cubic gold (Fm-3m); optB86b-vdW; compression modulus: 159 GPa; vs measured: bulk modulus = 167 GPa (fcc, ultrasonic)
SrTiNi2Bi2 (R3m), +0.8% biaxial strain in the (0001) plane; GGA-PBEsol; out-of-plane strain normal to (0001): -0.848 %
WMoSe4 (P-6m2), +1.2% biaxial strain in the (0001) plane; GW (G₀W₀@PBE); calculated band gap: 1.18 eV; vs measured: Mo0.5W0.5Se2 (monolayer, P63/mmc): optical gap = 1.57 eV (monolayer, 300 K, photoluminescence)
orthorhombic TaNbO5 (Pmm2), -1% biaxial strain in the (100) plane; GGA-PBE; strain energy per atom: 2.917 meV atom⁻¹; mean in-plane stress σ_∥ (positive = tensile): -3.146 GPa
orthorhombic zirconium cobalt hydride (Cmcm), -1.5% biaxial strain in the (001) plane; GGA-PBE; largest Zr–ligand distance in the first coordination shell: 2.267 Å; out-of-plane strain normal to (001): 1.486 %
trigonal Pb3HfZr2O9 (P3m1), -1.5% biaxial strain in the (0001) plane; LAK; calculated band gap: 3.67 eV
MgCdS2 (P3m1); PET-OMAD-S (machine-learned potential); elastic constant C44: 14.93 GPa
hcp cobalt; MACE-MPA-0 (machine-learned potential) (remark: without LO-TO splitting); highest phonon wavenumber at q = 0 (without LO–TO splitting): 246 cm^-1
monoclinic CrTaTe4 (P2/m); rev-vdW-DF2; mean Ta-site bond distance (CN = 6): 2.791 Å
monoclinic ZrVS2Se2 (Pm), -1% uniaxial strain along [001]; DFT-LDA; magnetic moment per atom: 0.12 Bohr magnetons per atom
rhombohedral MnFeCo3Ni3 (R-3m); MEAM (force field); compression modulus: 204 GPa
trigonal EuSnN2 (P3m1), -0.8% biaxial strain in the (0001) plane; r²SCAN; ⟨v_F⟩: 1.441 10⁵ m/s; max. atomic spin moment m_s: 6.284 μB
Mg2ZnO3 (P-3m1), +1% biaxial strain in the (0001) plane; GGA-PBEsol; static dielectric constant: 8.9
KFe2Se2 (I4/mmm), at 1.5 GPa; GGA-PBE (remark: doubtful); atomic volume: 19.2 Å³/atom
orthorhombic ordered Sn0.75Si0.25O2 (Pmmm), +2% biaxial strain in the (010) plane, other dimensions held; GGA-PBE; avg. NN distance r_NN: 1.991 Å; shortest Si–X distance (X in the first shell): 1.868 Å; largest Si–ligand distance in the first coordination shell: 1.983 Å
monoclinic SrCu2N2 (P2/m); SevenNet-0 (machine-learned potential); atomic volume: 14.3 Å³/atom
orthorhombic SrLaAuSi3 (Amm2); rSCAN (remark: doubtful: it includes the strain energy of another functional's geometry); formation energy from the elements: -0.70 eV atom⁻¹
tetragonal NaSb2NbO6 (P4mm), at 4 GPa; MACE-MPA-0+D3(BJ) (machine-learned potential); atomic volume: 13.9 Å³/atom
orthorhombic ordered W0.25Mo0.75S2 (Imm2); PBE+D3(BJ); formation energy from the elements: -0.99 eV atom⁻¹
tetragonal ordered HgS0.5Te0.5 (P4/mmm), on the lattice of Eu2STe; WC; average DOS within approximately ±0.2 eV of the Fermi level: 0.675 states/eV per atom; ⟨v_F⟩: 4.926 10⁵ m/s
AlGa3B4N4Sb4 (P-6m2); PBE+D3(BJ); volumetric mass density: 5.035 g/cm3; avg. NN distance r_NN: 2.011 Å; a-axis lattice constant: 7.006 Å; c-axis length: 6.381 Å; mean Sb-site bond distance (CN = 3): 2.022 Å
trigonal Mg4CdZnO6 (P-3m1), +2% uniaxial strain along [11-20]; GGA-PBEsol; electron effective mass m*: 0.35 m_e
Zr3TiO6Se2 (Pm); MACE-MPA-0+D3(BJ) (machine-learned potential) (remark: without LO-TO splitting); highest phonon wavenumber at q = 0 (without LO–TO splitting): 648 cm^-1
rhombohedral Ag4In7Sb (R3m); WC; average DOS within approximately ±0.4 eV of the Fermi level: 0.379 states/eV per atom